Calculated properties

Task: estimate the BEEF-vdW result for TlSe-type InGaSe2 in I4/mcm (+1.6% uniaxial strain along [110]).
Answer: volume 28 Å3/atom

Task: estimate the MACE-MPA-0 (machine-learned potential) result for TlNiAlF6 in P312, #149 (+2.4% (0001) biaxial strain).
Answer: volume 17 Å3/atom

Task: estimate the PBEsol result for ZrCr6Ge6 in P6/mmm.
Answer: volume 14 Å3/atom

Task: estimate the PBEsol result for Sc5Co4Ga in P4/mmm, #123 (+2.4% uniaxial strain parallel to [100]).
Answer: volume 15 Å3/atom

Q: What does r2SCAN give for VCrGaC in P-3m1?
A: The volume is 11 Å3/atom.

Q: What does r2SCAN give for Ba2TiGeO6 in P4/mmm?
A: The volume is 12 Å3/atom.

Q: What does AM05 give for MoFeIr2 in Pmmm, #47 (remark: not the ground state)?
A: The volume is 14 Å3/atom.

Q: What does vdW-DF3-opt1 give for Zr2CoPtSi2 in C2/m, #12?
A: The volume is 15 Å3/atom.

When KNbO3 (P4mm) is measured, the volume is 12.98 Å³/atom (diffraction).
Task: estimate the SCAN+rVV10 result for KNbO3 in P4mm.
Answer: volume 13 Å3/atom

Task: estimate the PBEsol result for Ba3SrMg4 in P4/mmm, #123.
Answer: volume 38 Å3/atom

Q: What does LDA give for Ga5AsSb4 in I-4?
A: The volume is 27 Å3/atom.

Q: What does PBEsol give for KAlHf2O6 in Amm2, #38?
A: The volume is 14 Å3/atom.